Calculated properties

- InP: r2SCAN volume 26 Å³ per atom [lab value: volume 25.03 Å³/atom (diffraction)]
- GaAlAs2 (P2/m): PET-OMAD-S (machine-learned potential) (remark: without LO-TO splitting) top zone-centre optical mode 384 cm⁻¹
- ordered Sn0.875Ge0.125AsSe (P2): PET-OMat-S+D3(BJ) (machine-learned potential) volume 28 Å³ per atom
- ilmenite-type MgGeO3: MACE-MPA-0 (machine-learned potential) formation energy from the elements -2.3 eV per atom [lab value: MgGeO3 (phase not stated): formation enthalpy -1208.3 kJ/mol, or -2.5046 eV/atom (298 K)]
- Ca2IrPtN2 (Pmmm): r2SCAN formation energy from the elements -0.8 eV per atom
- TaZnGaAl (I-4m2): rMS-RPBEl computed band gap 0.0 eV
- Li2CdCl2Br2 (Cmmm): LDA m_e* 0.31 m0
- NiPt2Se6 (R-3): OFR2 (remark: doubtful: it includes the strain energy of another functional's geometry) formation energy from the elements -0.4 eV per atom